{"formula": "bismoclite (BiOCl)", "case": "uniaxial strain ∥ [001]: -2%", "xc": "PBE+D3(BJ)", "lattice constant a [Å]": 3.923, "lattice constant c [Å]": 7.182, "density [g/cm³]": 7.825, "mean distance to the nearest neighbour [Å]": 2.576, "shortest distance from O to its first shell of neighbours [Å]": 2.332, "longest distance from O to its first shell of neighbours [Å]": 2.332, "experimental value": "unstrained BiOCl (tetragonal, P4/nmm): a = 3.883, c = 7.347 Å, density 7.72 g/cm³ (298 K)"}
{"formula": "ordered In0.5Ga0.25Al0.25P0.5As0.5", "sg": "Pm", "case": "biaxially strained by +2.4% in the (010) plane", "xc": "DFT (PBE)", "lattice constant a [Å]": 6.938, "lattice constant b [Å]": 4.056, "lattice constant c [Å]": 7.323, "density [g/cm³]": 4.337, "mean distance to the nearest neighbour [Å]": 2.496, "shortest distance from As to its first shell of neighbours [Å]": 2.498}
{"formula": "bcc Fe", "sg": "Im-3m", "xc": "DFT (PBEsol)", "lattice constant a [Å]": 2.786, "density [g/cm³]": 8.581, "mean distance to the nearest neighbour [Å]": 2.412, "shortest distance from Fe to its first shell of neighbours [Å]": 2.412, "longest distance from Fe to its first shell of neighbours [Å]": 2.412, "experimental value": "a = 2.866 Å (α), density 7870 kg/m³ (at STP)"}
{"formula": "ordered Hf0.5Zr0.5GeO4", "sg": "I-4", "case": "at p = 10 GPa", "xc": "DFT (PBE)", "lattice constant a [Å]": 4.854, "lattice constant c [Å]": 10.44, "density [g/cm³]": 7.331, "mean distance to the nearest neighbour [Å]": 1.845, "shortest distance from Ge to its first shell of neighbours [Å]": 1.788, "longest distance from Ge to its first shell of neighbours [Å]": 1.789}
{"formula": "ordered In0.5Al0.5P0.5As0.5", "sg": "P3m1", "xc": "DFT (PBE)", "lattice constant a [Å]": 4.108, "lattice constant c [Å]": 6.807, "density [g/cm³]": 4.134, "mean distance to the nearest neighbour [Å]": 2.500, "shortest distance from P to its first shell of neighbours [Å]": 2.470, "longest distance from P to its first shell of neighbours [Å]": 2.585}
{"formula": "SnSi2", "sg": "Imma", "xc": "DFT (PBE)", "lattice constant a [Å]": 4.069, "lattice constant b [Å]": 12.44, "lattice constant c [Å]": 5.875, "density [g/cm³]": 3.905, "mean distance to the nearest neighbour [Å]": 2.452, "shortest distance from Sn to its first shell of neighbours [Å]": 2.619}
{"formula": "GeBi3SbS7", "sg": "P3m1", "case": "biaxially strained by -3% in the (0001) plane", "xc": "rev-vdW-DF2", "lattice constant a [Å]": 3.855, "lattice constant c [Å]": 22.29, "density [g/cm³]": 6.056, "mean distance to the nearest neighbour [Å]": 2.722, "shortest distance from Sb to its first shell of neighbours [Å]": 2.663, "longest distance from Sb to its first shell of neighbours [Å]": 2.893}
{"formula": "WReS4", "case": "freestanding sheet, uniaxial ΔL/L0 = +2% along the in-plane direction orthogonal to a shortest lattice vector", "xc": "DFT-LDA", "lattice constant a [Å]": 3.054, "lattice constant b [Å]": 5.522, "mean distance to the nearest neighbour [Å]": 2.369, "height between the outermost atoms [Å]": 3.265, "shortest distance from S to its first shell of neighbours [Å]": 2.357, "longest distance from S to its first shell of neighbours [Å]": 2.441}
{"formula": "InGaO3", "sg": "I4/mcm", "case": "at p = 9 GPa", "xc": "DFT (PBE)", "lattice constant a [Å]": 5.388, "lattice constant c [Å]": 7.358, "density [g/cm³]": 7.230, "mean distance to the nearest neighbour [Å]": 1.986}
{"formula": "ordered Ga0.75Al0.25P", "sg": "Amm2", "case": "biaxially strained by -2% in the (001) plane", "xc": "DFT (PBE)", "lattice constant a [Å]": 3.818, "lattice constant b [Å]": 7.632, "lattice constant c [Å]": 11.20, "density [g/cm³]": 3.664, "mean distance to the nearest neighbour [Å]": 2.366, "shortest distance from Al to its first shell of neighbours [Å]": 2.363}
{"formula": "SnGeGaSb3Te8", "sg": "Pm", "xc": "PBE+D3(BJ)", "lattice constant a [Å]": 7.252, "lattice constant b [Å]": 4.161, "lattice constant c [Å]": 13.64, "density [g/cm³]": 6.753, "mean distance to the nearest neighbour [Å]": 2.920, "β of the conventional cell [°]": 100.1}
{"formula": "ordered Hf0.5Ti0.5IrSi2", "sg": "Pm", "case": "at p = 1.5 GPa", "xc": "r2SCAN meta-GGA", "lattice constant a [Å]": 4.675, "lattice constant b [Å]": 3.864, "lattice constant c [Å]": 6.460, "density [g/cm³]": 10.29, "mean distance to the nearest neighbour [Å]": 2.411, "shortest distance from Hf to its first shell of neighbours [Å]": 2.456}
{"formula": "monoclinic Cu2GeS3", "xc": "DFT (PBEsol)", "lattice constant a [Å]": 6.384, "lattice constant b [Å]": 11.13, "lattice constant c [Å]": 6.417, "density [g/cm³]": 4.565, "mean distance to the nearest neighbour [Å]": 2.239, "β of the conventional cell [°]": 109.2, "experimental value": "a = 5.3 Å (on the paper's own axes), density 4.36 g/cm³"}
{"formula": "Ga2AlAsSb2", "sg": "I-4m2", "xc": "DFT (PBEsol)", "lattice constant a [Å]": 5.329, "lattice constant c [Å]": 9.000, "density [g/cm³]": 6.301, "mean distance to the nearest neighbour [Å]": 2.743}
{"formula": "VAsBr", "sg": "P3m1", "case": "uniaxial strain ∥ [1-100]: -2%", "xc": "PBE+D3(BJ)", "lattice constant a [Å]": 3.284, "lattice constant c [Å]": 6.094, "density [g/cm³]": 5.938, "mean distance to the nearest neighbour [Å]": 2.495, "shortest distance from As to its first shell of neighbours [Å]": 2.481, "longest distance from As to its first shell of neighbours [Å]": 2.482}
{"formula": "ordered Ga0.5Al0.5P0.25As0.75", "sg": "Cm", "case": "uniaxial strain ∥ [100]: +2%", "xc": "DFT (PBEsol)", "lattice constant a [Å]": 13.43, "lattice constant b [Å]": 3.964, "lattice constant c [Å]": 6.843, "density [g/cm³]": 4.165, "mean distance to the nearest neighbour [Å]": 2.418, "shortest distance from P to its first shell of neighbours [Å]": 2.384}
{"formula": "Sb2S3", "sg": "R-3m", "case": "biaxially strained by -1.2% in the (0001) plane", "xc": "PBE+D3(BJ)", "lattice constant a [Å]": 3.832, "lattice constant c [Å]": 27.50, "density [g/cm³]": 4.838, "mean distance to the nearest neighbour [Å]": 2.695, "shortest distance from Sb to its first shell of neighbours [Å]": 2.654, "longest distance from Sb to its first shell of neighbours [Å]": 2.859, "experimental value": "unstrained Sb2S3 (orthorhombic, Pnma): density 4.61 g/cm³ (single crystal, 293 K)"}
{"formula": "ZrPt2NiGe4", "sg": "Pm", "case": "uniaxial strain ∥ [010]: +2%", "xc": "DFT (PBEsol)", "lattice constant a [Å]": 5.732, "lattice constant b [Å]": 3.839, "lattice constant c [Å]": 6.021, "density [g/cm³]": 10.41, "mean distance to the nearest neighbour [Å]": 2.480, "shortest distance from Pt to its first shell of neighbours [Å]": 2.514}
{"formula": "Cd2HgS2Se", "sg": "P3m1", "xc": "DFT (PBE)", "lattice constant a [Å]": 4.277, "lattice constant c [Å]": 20.93, "density [g/cm³]": 5.694, "mean distance to the nearest neighbour [Å]": 2.606, "shortest distance from Cd to its first shell of neighbours [Å]": 2.576, "longest distance from Cd to its first shell of neighbours [Å]": 2.691}
{"formula": "LaCrO3", "sg": "R-3c", "case": "uniaxial strain ∥ [0001]: -0.75%", "xc": "DFT (PBEsol)", "lattice constant a [Å]": 5.490, "lattice constant c [Å]": 13.02, "density [g/cm³]": 7.003, "mean distance to the nearest neighbour [Å]": 2.042, "shortest distance from La to its first shell of neighbours [Å]": 2.417, "longest distance from La to its first shell of neighbours [Å]": 2.707, "experimental value": "unstrained LaCrO3 (Pnma): density 6.65 g/cm³ (theoretical full density); unstrained LaCrO3 (R-3c): a = 5.53, c = 13.354 Å (diffraction)"}
{"formula": "TiSeTe", "sg": "P-3m1", "case": "+2% biaxial strain in the (0001) plane", "xc": "PBE+D3(BJ)", "lattice constant a [Å]": 3.636, "lattice constant c [Å]": 12.58, "density [g/cm³]": 5.866, "mean distance to the nearest neighbour [Å]": 2.637, "shortest distance from Te to its first shell of neighbours [Å]": 2.807, "longest distance from Te to its first shell of neighbours [Å]": 2.807, "experimental value": "unstrained TiSeTe (CdI2 type, P-3m1): density 5.79 g/cm³ (X-ray diffraction)"}
{"formula": "ordered Hf0.25Zr0.5Ti0.25Si", "sg": "Pm", "case": "biaxially strained by -2% in the (001) plane", "xc": "r2SCAN meta-GGA", "lattice constant a [Å]": 6.724, "lattice constant b [Å]": 3.672, "lattice constant c [Å]": 10.55, "density [g/cm³]": 6.644, "mean distance to the nearest neighbour [Å]": 2.527, "shortest distance from Zr to its first shell of neighbours [Å]": 2.648}
{"formula": "ordered Hf0.5Ti0.5Si2", "sg": "Amm2", "case": "uniaxial strain ∥ [001]: +1%", "xc": "DFT (PBEsol)", "lattice constant a [Å]": 3.593, "lattice constant b [Å]": 3.575, "lattice constant c [Å]": 14.02, "density [g/cm³]": 6.246, "mean distance to the nearest neighbour [Å]": 2.519, "shortest distance from Ti to its first shell of neighbours [Å]": 2.591}
{"formula": "GePb5C5Sn", "sg": "Cm", "case": "biaxially strained by +1% in the (001) plane", "xc": "DFT (PBEsol)", "lattice constant a [Å]": 6.704, "lattice constant b [Å]": 11.59, "lattice constant c [Å]": 6.580, "density [g/cm³]": 8.872, "mean distance to the nearest neighbour [Å]": 2.290, "shortest distance from Ge to its first shell of neighbours [Å]": 2.553}